First-principles data

Compound  Symmetry  Case  experimental value  Theory  Remark  Result
tetragonal NiAgBi₄  #123  using the NiAgIn₄ cell parameters  -  GGA-PBEsol  -  average DOS within approximately ±0.2 eV of the Fermi level 0.312 states/eV per atom
rhombohedral PuGa  #166  -  -  WC  not the ground state  net spin moment 2.09 μB per atom
trigonal ZrSi₃CGe₃  #156  -  -  SCAN+rVV10  -  volume 19.6 A^3/atom
tetragonal Sc₂PtAl₄Si₂  #139  -  -  GGA-PBEsol  -  volume 17.3 A^3/atom
monoclinic C₅FeO₅  #15  -  -  optB86b-vdW  -  computed direct band gap 3.650 eV
orthorhombic TaWIr₃Co₃  #38  under an applied pressure of 10 GPa  -  HSE06 hybrid DFT  -  net spin moment 0.40 μB per atom
orthorhombic Tl₂Ni₃Se₄  #69  -  -  r2SCAN meta-GGA  doubtful: the gap is so narrow that the bands may be inverted  average electron effective mass 0.43 m_e
hexagonal ZrN  #194  -  ZrN (Fm-3m): volume = 11.99 Å³/atom (diffraction)  GGA-PBEsol  -  volume 12.0 A^3/atom
HFeOSe  Pm  -  -  revTPSS  -  net spin moment 0.06 μB per atom
tetragonal FeNi₂Al₄  #139  -  -  GGA-PBEsol  -  average DOS within approximately ±0.2 eV of the Fermi level 0.549 states/eV per atom; electron spin polarization in an energy window around E_F 6.81 %; largest local spin magnetic moment μ_spin 0.525 μB
tetragonal Mn₃Co₄Ga  #139  -  -  GGA-PBEsol  -  net spin moment 1.50 μB per atom
cubic NbMn₂Ga  #225  (111)-layered antiferromagnetic order  -  MVS  -  average DOS within approximately ±0.4 eV of the Fermi level 1.487 states/eV per atom; largest local spin magnetic moment μ_spin 1.006 μB
orthorhombic InBPAs  #31  -  -  MACE-MPA-0 (machine-learned potential)  -  volume 19.6 A^3/atom
tetragonal TiGeO₄  #82  -  -  r2SCAN meta-GGA  -  mass per unit volume 2.490 g/cc; lattice parameter c 8.072 Å; average distance from the Ti site to its 4 nearest neighbors 1.803 Å
tetragonal Pb₂KCuS₂F₂  #115  -  -  HSE12  -  computed direct band gap 2.845 eV
monoclinic Ga₂Al₄N₃As₃  #8  -1% strain applied along the [010] axis  -  r2SCAN meta-GGA  -  volume 15.9 A^3/atom